BAlAsSb [R3m] by r2SCAN+D3(BJ) -> cell volume per atom 20 Å3/atom
PbZrO3 [P4mm], +0.75% biaxial strain in the (001) plane by MACE-MPA-0 (machine-learned potential) -> cell volume per atom 15 Å3/atom [experiment: unstrained PbZrO3 (Pbam): volume = 14.25 Å³/atom (300 K, diffraction)]
RhCo [P-6m2], -1.2% biaxial strain in the (10-10) plane by vdW-DF -> cell volume per atom 13 Å3/atom
PtNi4Zn5 intermetallic [C2/m], -3% [100] uniaxial strain by DFT-PBEsol -> cell volume per atom 12 Å3/atom
LaSF (lanthanum fluorosulfide) [P4/nmm] by PET-MAD-S 1.6 (machine-learned potential) -> cell volume per atom 19 Å3/atom [experiment: volume = 18.96 Å³/atom (diffraction)]
Ga3AlN4 [P3m1] by GFN1-xTB (tight binding) -> cell volume per atom 13 Å3/atom
barium strontium zirconium oxide (BaSrZr2O6) [Amm2], -0.5% (001) biaxial strain by MACE-MPA-0 (machine-learned potential) -> cell volume per atom 15 Å3/atom
ZrTi3NbN5 [I4mm] by CHGNet 0.3.0 (machine-learned potential) -> cell volume per atom 10 Å3/atom
lanthanum ruthenium indium silicide (La2Ru6InSi3) [Pmm2], +1.5% [001] uniaxial strain by MACE-MPA-0 (machine-learned potential) (remark: doubtful: it relaxed to a cell whose proportions differ from the given one's by over 8%) -> cell volume per atom 18 Å3/atom
Ga2SeS [R3m] by SevenNet-l3i5+D3(BJ) (machine-learned potential) -> cell volume per atom 23 Å3/atom
PbSiCSn [P3m1] by DFT (LDA) -> cell volume per atom 20 Å3/atom
Cd2SSe [R3m] by DFT-PBE -> cell volume per atom 28 Å3/atom